| crystal | symmetry | case | method | remark | result | expt. |
|---|---|---|---|---|---|---|
| Mn2BiAs | P-6m2 | (11-20) surface, 3.8 Å film | WC | doubtful: it includes the strain energy of another functional's geometry | surface energy 0.78 J/m^2 | - |
| BiSbTe3 | R3m, #160 | - | PBE+D3(BJ) | - | atomic volume 32.5 Å3/atom | - |
| SnSTe | - | free-standing 2D crystal | PBEsol | doubtful | E_vac − EF 5.49 eV | - |
| Ga6Te2SSe3 | - | free-standing 2D crystal | r2SCAN | doubtful | ionisation energy 5.79 eV | - |
| alpha-quartz GeO2 | - | (0001) face, film 5.7 angstroms in thickness | PBE0@PBE | - | electron affinity 5.51 eV | - |
| ZnLi2Ge | F-43m, #216 | (110) face, film 8.6 angstroms in thickness | PBE+D3(BJ) | doubtful | E_vac − EF 3.31 eV | - |
| Hf5CN4 | I4/m, #87 | - | r2SCAN | - | DOS within ~0.4 eV of EF 0.264 states/eV per atom | - |
| Ga3Se2S | Cm | sheet, 1 layer | PET-OMat-S+D3(BJ) (machine-learned potential) | - | formation enthalpy -0.55 eV/atom | - |
| AlN | Fm-3m | C substituting for N, 3.7% C | PBEsol | doubtful: the moment doesn't fit the electron count, so bands are partly filled on this k-mesh | total magnetization of the cell 0.776 Bohr magnetons; maximum local spin moment 0.155 Bohr magnetons | - |
| zinc-blende HgSe | - | (110) face, film 8.8 angstroms in thickness | PBEsol | - | surface energy 0.19 J/m^2 | - |
| YNaS2 | R-3m, #166 | (11-20) face, film 6.0 angstroms in thickness | PBE | - | electron affinity 2.86 eV | - |
| CdHg5Zn2S4Se4 | Amm2 | - | PET-OMAD-S (machine-learned potential) | - | bulk modulus 57 GPa | - |
| rock-salt CaO | Fm-3m, #225 | (110) face, film 6.8 angstroms in thickness | PBE | - | ionisation energy 3.71 eV | - |
| PdPtSi2 | Pmc2_1, #26 | - | MACE-MPA-0 (machine-learned potential) | - | lowest ω_opt(Γ) (< 0 if imaginary) 45.65 cm^-1 | - |
| SiS2-type BeCl2 | - | - | r2SCAN+D3(BJ) | - | unit-cell parameter a 5.144 Å; cell parameter along the b axis 9.683 Å; lattice constant c 5.201 Å; theoretical density 2.049 g/cm3; average nearest-neighbour interatomic distance 2.026 Å; average distance between Cl and its 2 nearest neighbours 2.026 Å | a = 5.285, b = 9.807, c = 5.227 Å (diffraction, on the paper's own axes), density = 1.899 g/cm³ (orthorhombic, 298 K) |
| thortveitite-type V2Mn2O7 | - | - | PBE+U | - | magnetic moment 0.91 Bohr magnetons per atom | - |
| Al4CuPt | I422, #97 | (100) face, film 12.2 angstroms in thickness | PBEsol | - | DOS within ~0.2 eV of EF 0.409 states/eV per atom | - |
| cuprostibite (Cu2Sb) | - | - | LDA | - | DOS within ~0.2 eV of EF 0.317 states/eV per atom | - |
| MoFeSi2 | - | (001)-cut slab, approximately 9 Å thick, indexed in the ordered unit cell, with Cr on the outermost Mo sites | r2SCAN | doubtful | E_vac − EF 4.09 eV | - |
| rock-salt NiO | - | - | PBEsol | not the ground state; doubtful | DOS within ~0.2 eV of EF 0.781 states/eV per atom; mean carrier speed at the Fermi energy 3.392 10⁵ m/s; maximum local spin moment 1.191 Bohr magnetons | ordered moment = 2 μB (rock salt, for Ni) |
| CoNiB2 | Amm2 | C substituting for B (next to 2 B), 8.33% C | PBE | doubtful: the average over energy may be far from the value at the Fermi level itself, and can even change the other way | DOS within ~0.4 eV of EF 0.465 states/eV per atom | - |
| α-VSr2O4 | I4/mmm, #139 | (001) face, film 12.6 angstroms in thickness | r2SCAN | - | average nearest-neighbour interatomic distance 2.115 Å; z_max − z_min of the slab's atomic positions 10.32 Å; closest atom–atom distance 1.900 Å | - |
| RuCoNiAl | F-43m | (110) surface, 6.1 Å film | PBEsol | - | average nearest-neighbour interatomic distance 2.434 Å; z_max − z_min of the slab's atomic positions 4.342 Å; closest atom–atom distance 2.386 Å | - |
| delta-TiH2 | Fm-3m | (110) surface, 7.7 Å film | PBEsol | - | DOS within ~0.2 eV of EF 0.487 states/eV per atom | - |
| ordered SrNiSi0.5Ge0.5 | Pmm2, #25 | point defect Ga_Ge, substituted fraction x = 1/4 | PET-OMat-S (machine-learned potential) | - | substitution energy 0.47 eV | - |
| ordered Ge0.8Si0.2 | C2/m, #12 | (100) face, 5.7 Å thick hydrogen-passivated film | PBEsol | - | z_max − z_min of the non-H nuclei in the slab 4.548 Å; smallest separation between two non-hydrogen atoms 2.388 Å | - |
| ZrHfCN | P4/mmm, #123 | neutral point defect V_Hf, 32-atom simulation cell | PBEsol | - | mean radial displacement of the defect's first coordination shell (positive outward) 0.117 Å; maximum host-atom displacement 0.121 Å | - |
| NbScC2 | R-3m, #166 | - | PET-MAD-S 1.6 (machine-learned potential) | - | atomic volume 11.9 Å3/atom | - |
| PdTe | - | (11-20)-cut slab, thickness ≈ 10 Å, Pt substituted for the outermost Pd | HSE06 | - | computed bandgap energy 0.00 eV | - |
| ordered Cd0.5Zn0.5O | P3m1, #156 | point defect In_Zn, substituted fraction x = 1/9 | PBEsol | - | computed energy gap between occupied and unoccupied states 0.000 eV | - |
| CuSc3S3Se2 | P-62m, #189 | - | PBE | - | atomic volume 29.7 Å3/atom | - |
| Ir2LaSi2 | P4/nmm, #129 | (100) face, film 8.4 angstroms in thickness | PBEsol | - | E_vac − EF 4.08 eV | - |